Calculated properties

monoclinic Fe$_{5}$CoNi$_{2}$B$_{8}$ (space group Pm, no. 6), +2% uniaxial strain along [100] by rSCAN → net spin moment 0.6 μ_B/atom
NaCaCo2F7 (space group Imma) by r²SCAN → net spin moment 0.0 μ_B/atom
orthorhombic NbMnB$_{2}$ (space group Amm2, no. 38), spins ferromagnetic by PW91 → net spin moment 0.5 μ_B/atom
cubic Co$_{11}$GeSi$_{4}$ (space group Pm$\bar{3}$m, no. 221) by GGA-PBE → net spin moment 0.8 μ_B/atom
stannite-type Cu2CoSiS4, at 5 GPa by GGA-PBEsol → net spin moment 0.0 μ_B/atom
orthorhombic Cd$_{2}$MnSeTe$_{2}$ (space group Imm2, no. 44) by DFT-LDA → net spin moment 0.8 μ_B/atom
CdCrO2 (space group Cmmm) by GGA-PBE → net spin moment 0.1 μ_B/atom
orthorhombic MnVO$_{4}$ (space group Cmcm, no. 63), +3% uniaxial strain along [100], other dimensions held by DFT-LDA → net spin moment 0.3 μ_B/atom
NdAuAl4Ge2 (space group R-3m) by GGA-PBE → net spin moment 0.4 μ_B/atom [measured: saturation moment per atom = 0.1762 μB (single crystal, in a saturating field, along c, 1.8 K, magnetisation at 7 T)]
Cr2Se3 (space group R-3), on the lattice of Cr2S3 by HSE → net spin moment 0.0 μ_B/atom
Cr4S3OBr4, sheet, +0.5% biaxial strain in its plane by HSE03 → net spin moment 1.0 μ_B/atom
NaMnF4 (space group P21/c) by r²SCAN → net spin moment 0.7 μ_B/atom
tetragonal Cu$_{2}$Cr$_{2}$PAs (space group P4mm, no. 99), +3.6% shear strain between [110] and [001] by DFT-LDA → net spin moment 0.0 μ_B/atom
monoclinic MnFe$_{4}$Pd$_{5}$ (space group P2/m, no. 10) by GGA-PBEsol → net spin moment 1.7 μ_B/atom
tetragonal MnFeSb (space group P4/nmm, no. 129) by revTPSS → net spin moment 0.0 μ_B/atom
CaMnSe2 (space group I41/amd) by PW91 → net spin moment 0.0 μ_B/atom
monoclinic MnSb$_{2}$S$_{4}$ (space group C2/m, no. 12), +0.75% biaxial strain in the (001) plane by rev-vdW-DF2 → net spin moment 0.7 μ_B/atom
cubic monostrontium ruthenate, at 5 GPa by r²SCAN → net spin moment 0.4 μ_B/atom [measured: SrRuO3 (Pnma) at ambient pressure: saturation moment per atom = 0.32 μB]
monoclinic VSnS$_{4}$ (space group P2/m, no. 10), +1.5% biaxial strain in the (100) plane, other dimensions held by PBE+D3(BJ) (remark: not the ground state) → net spin moment 0.0 μ_B/atom
orthorhombic Rh$_{3}$Co$_{2}$Sn$_{2}$P (space group Pbam, no. 55) by GGA-PBE → net spin moment 0.0 μ_B/atom
tetragonal Sr$_{2}$ZrRuO$_{6}$ (space group P4/mmm, no. 123), at 8 GPa by r2SCAN+rVV10 (remark: doubtful) → net spin moment 0.2 μ_B/atom
Co3Au3Sn2 (space group P-6m2), +3% biaxial strain in the (0001) plane by DFT-LDA → net spin moment 0.3 μ_B/atom
FePtNi (space group P3m1), +1% biaxial strain in the (0001) plane by PW91 → net spin moment 1.3 μ_B/atom
hexagonal Ni$_{2}$Co$_{3}$Al$_{5}$ (space group P$\bar{6}$m2, no. 187) by GGA-PBE → net spin moment 0.6 μ_B/atom